DFT results

RuRhGaGe2 [Pcca, no. 54] was studied in r2SCAN, where its V/N equals 15 A^3/atom.
Within r2SCAN+U, RbV3O6 [P-1, no. 2] is found to have a V/N of 15 A^3/atom.
NaPdZr2F11 [C2/m, no. 12] was studied in r2SCAN, where its V/N equals 15 A^3/atom. In experiments on NaPdZr2F11 (C2/m), the volume is 14.82 Å³/atom (diffraction).
Within r2SCAN, KMo2F7 [C2, no. 5] is found to have a V/N of 15 A^3/atom.
Within r2SCAN+U+rVV10, ZnF2 [P-3m1] is found to have a V/N of 12 A^3/atom. Measurements on ZnF2 (P42/mnm) find a volume of 11.56 Å³/atom (diffraction).
AcCuO3 [Pm-3m, no. 221] was studied in r2SCAN, where its V/N equals 12 A^3/atom.
SiNH [Pca21, no. 29] was studied in r2SCAN, where its V/N equals 12 A^3/atom.
NiHf2Te4 [Pm, no. 6] was studied in r2SCAN+rVV10, where its V/N equals 28 A^3/atom.
Within PBE, LaMnSbO [P4/nmm, no. 129] is found to have a V/N of 21 A^3/atom.
BaYCuTe3 [Cmcm] was studied in r2SCAN, where its V/N equals 32 A^3/atom. In experiments on BaYCuTe3 (Cmcm), the volume is 30.44 Å³/atom (diffraction).
Fe2NiIrAl [I4mm, no. 107] was studied in r2SCAN, where its V/N equals 12 A^3/atom.
LiYZn2Si2 [P-3m1, no. 164] was studied in r2SCAN, where its V/N equals 17 A^3/atom.
RbVF6 [Fm-3m, no. 225] was studied in r2SCAN, where its V/N equals 24 A^3/atom.
VBe2 [Fd-3m, no. 227] was studied in r2SCAN, where its V/N equals 10 A^3/atom.
RbPoF5 [I4mm] was studied in r2SCAN, where its V/N equals 32 A^3/atom.
U4C2N [R-3m, no. 166] was studied in r2SCAN, where its V/N equals 16 A^3/atom.